First-principles data

Ba2AgCuAs2 in P-6m2 by r²SCAN -> E_form -0.91 eV per atom
vanadium digermanide in I4/mmm by SCAN -> E_form -0.20 eV per atom
K3Cd2Cl7 in I4/mmm by r²SCAN (remark: doubtful) -> harmonic average of the effective mass of holes over crystal directions 1.843 m0
Ca2Ag3Sn in R-3m by r²SCAN -> V/N 22.9 Å³ per atom
MgScAg2 in Fm-3m by r²SCAN -> density of electronic states g(E) within roughly 0.2 eV on either side of the Fermi level 0.623 states/eV per atom, Fermi velocity averaged over the Fermi surface 5.622 10⁵ m/s, Drude plasma energy ħω_p averaged over directions 5.483 eV, (ρλ)_avg over directions 10.47 10⁻¹⁶ Ω m²
chalcopyrite zinc germanium nitride, -1% isotropic strain within the (001) plane by r²SCAN -> lattice strain Δd/d0 of the (001) planes 1.098 %
HfAg2 in P4/nmm by PBEsol -> lowest zone-center optical phonon frequency (negative if imaginary) 67.88 cm^-1
HfNbMo3 in R3m by HSE06 -> V/N 16.8 Å³ per atom
vacancy-ordered double perovskite rubidium hexachlorostannate in Fm-3m, +2% strain along [001], no Poisson relaxation by G0W0+BSE -> electron–hole binding energy of the lowest direct excitonic state 1.423 eV, real part of the complex refractive index at 589 nm with excitonic effects 1.687; vs experiment: unstrained Rb2SnCl6 (Fm-3m): refractive index = 1.665 (powder, at 589 nm, grain immersion in white light)
Mg2HfS3O in Cm by r2SCAN+D3(BJ) -> lowest zone-center optical phonon frequency (negative if imaginary) 94.51 cm^-1, mean high-frequency relative permittivity 4.612, n∞ (orientational average) 2.147
BZO in I4/mcm, +1.5% isotropic strain within the (001) plane by rVV10 (remark: doubtful) -> energy difference ΔE with respect to the unstrained lattice 6.042 meV per atom, mean in-plane stress σ∥ (positive = tensile) 4.395 GPa
Pd2AuIn4 in C2/m, shear strain of +4.5% between the [010] and [001] directions by PBEsol -> mean nearest-neighbour distance 2.703 Å, minimum first-shell distance around Au 2.762 Å, longest Au–neighbour distance in the first coordination sphere 2.910 Å